1. NaCl: PBEsol volume 22.0 Å^3/atom [experiment: volume 22.43 Å³/atom (298 K, diffraction)]